Calculated properties

Within HISS+SOC, Al3Ga2InN6 in P3m1 is found to have a theoretical band gap of 3.49 eV.

KSrSb in P4/nmm (on the lattice of KCaSb) was studied in DFT-r2SCAN, where its theoretical band gap equals 1.64 eV.

MgO3Zn2 in Immm was studied in DFT-HSE06, where its theoretical band gap equals 2.02 eV. Experimentally, MgO3Zn2 (alloy, P63mc) has a band gap of 3.99 eV (film, optical transmission).

Within DFT-r2SCAN, TeZn in P6_422 (+1.5% [0001] uniaxial strain) is found to have a theoretical band gap of 1.04 eV. Experiment gives unstrained TeZn (cubic, F-43m) a band gap of 2.26 eV (300 K).

wolframite-type NiMoO4 in P2/c (-2% biaxial strain in the (001) plane) was studied in DFT-PBEsol (remark: not the ground state), where its theoretical band gap equals 0.00 eV. As measured, unstrained NiMoO4 (P2/c) has a band gap of 1.7 eV (polycrystal, 295 K, optical reflectance edge).

Be2Br6CsK in Cm was studied in DFT-HSE06, where its theoretical band gap equals 5.53 eV.

Within DFT-r2SCAN, SSe3Sn5Te in R3m (-0.75% [0001] uniaxial strain) is found to have a theoretical band gap of 0.00 eV.

Within HSEsol, IRb in P6_3/mmc is found to have a theoretical band gap of 4.72 eV. Experimentally, IRb (Fm-3m) has a band gap of 5.8 eV.